DFT results

Calculations on TaRe (Cmmm) (+0.5% uniaxial strain along [010]) with PET-OMat-S (machine-learned potential) yield a softest optical mode frequency at q = 0 (negative if unstable) of 133.5 1/cm.
With PET-OMat-S (machine-learned potential), we obtain for Au₂CuSn₃ (P3̄m1, no. 164) (-1% uniaxial strain parallel to [11̄00]) an atomic volume of 22.3 Å3/atom.
Calculations on PbSrRu₂O₆ (P4mm, no. 99) with r2SCAN meta-GGA yield a N(E) within ~0.2 eV of EF of 0.258 states/eV per atom, a spin polarization around the Fermi energy of -65.56 % and a max. atomic spin moment ms of 1.172 μB.
Calculations on Ta₇WC₆Si₂ (Cm, no. 8) with GGA-PBE yield an a-axis lattice constant of 9.780 Å, a lattice constant b of 4.446 Å, a cell length c of 10.36 Å, a density ρ of 12.84 g/cm^3, an average distance from each atom to its closest neighbor of 2.152 Å and an angle between the a and c axes of the conventional cell of 114.9 deg.
With DFT-LDA, we obtain for Li₄MoH₄ (I4/m, no. 87) a N(E) within ~0.2 eV of EF of 0.264 states/eV per atom.
Calculations on antiperovskite Sc₃InC with GGA-PBEsol yield a density ρ of 4.750 g/cm^3, an average distance from each atom to its closest neighbor of 2.440 Å, an a-axis lattice constant of 4.506 Å and an average C-site bond length (6 nearest neighbors) of 2.253 Å. Experimentally, it has a = 4.54 Å (powder).
Calculations on W₃MoSi₈ (C2/m, no. 12) (at p = 4 GPa) with GGA-PBEsol yield an atomic volume of 13.2 Å3/atom.
With GGA-PBE, we obtain for Zn3P2 (Pn-3m) (at 12 GPa) an a-axis lattice constant of 5.473 Å, a density ρ of 5.230 g/cm^3, an average distance from each atom to its closest neighbor of 2.370 Å, a shortest P–neighbor distance in the first coordination shell of 2.370 Å, a maximum distance from P to its first-shell neighbors of 2.370 Å and a ΔV/V of -11.73 %. In experiments on Zn3P2 (tetragonal D5_9 type, P42/nmc) at ambient pressure, the density is 4.55 g/cm³.
Calculations on a freestanding sheet of VReSe₂S₂ (uniaxially strained in-plane by -1%, normal to a shortest lattice vector) with r2SCAN meta-GGA (remark: doubtful) yield an E_vac − E_VBM of 5.53 eV.
With PET-OMAD-S (machine-learned potential), we obtain for CoIrNi2Si8 (R-3m) an atomic volume of 13.4 Å3/atom.
With r2SCAN meta-GGA, we obtain for SiGe (I-4m2) a calculated VBM–CBM gap of 0.00 eV. Experiment gives Si0.5Ge0.5 (alloy, amorphous) an optical gap of 1.45 eV (film, hydrogenated a-Si,Ge:H, about 50 at.% Ge, glow discharge, Tauc plot).
Calculations on laitakarite (Bi4Se3) (R-3m) (+1.6% biaxial strain in the (0001) plane, other dimensions held) with r²SCAN+rVV10 (remark: doubtful: the gap is so narrow that the bands may be crossed or inverted) yield a calculated minimum direct band gap of 0.045 eV.